Computed values

Experiment gives PtO (phase not stated) a band gap of 1.3 eV (anodic passive film on the metal). At the LDA level, platinum monoxide (PtO) (P4_2/m, #84) shows a theoretical bandgap of 0.0 eV. According to HSE06, Ti10B5CSi4 (Pm, #6) (+1% uniaxial deformation along [100], cell otherwise fixed) has a theoretical bandgap of 0.0 eV. In experiments on CuNb2O6 (phase not stated), the band gap is 1.9 eV. At the GW (G₀W₀@r²SCAN) level, copper niobate (CuNb2O6) (P4_2/mnm, #136) shows a theoretical bandgap of 1.7 eV. At the HSE06 level, Be2ZnS2Se (Cmc21) shows a theoretical bandgap of 4.1 eV. When SiSe2 (phase not stated) is measured, the band gap is 2.4 eV. According to HSE06+D3, silicon diselenide (SiSe2) (P-3m1, #164) has a theoretical bandgap of 1.1 eV. According to HSE06+D3, C22H10Cl4N2 (P-1, #2) (3 GPa) has a theoretical bandgap of 2.0 eV. At the HSE06 level, RuAsSe (P21) (+2% biaxial strain in the (001) plane) shows a theoretical bandgap of 1.8 eV. According to HSE06@PBE, Cs2HI (P4/mbm, #127) (+1% biaxial (001) strain at constant perpendicular cell length) has a theoretical bandgap of 3.8 eV. According to r²SCAN, Sn4Si7C (Pm, #6) (+2% biaxial (010) strain at constant perpendicular cell length) has a theoretical bandgap of 0.0 eV. Experimentally, unstrained Cu3Sn (Cmcm) has a band gap of 0 eV (metallic, no gap). According to MS-B86bl, Cu3Ti-type Cu3Sn ([100], [010] shear strain component = +3.6%) has a theoretical bandgap of 0.0 eV. According to r²SCAN, BaTa2S6 (C2/m) (+1% biaxial strain in the (100) plane) has a theoretical bandgap of 1.5 eV. According to GW (G₀W₀@r²SCAN), Ge4Se3Te (Pm, #6) has a theoretical bandgap of 0.8 eV.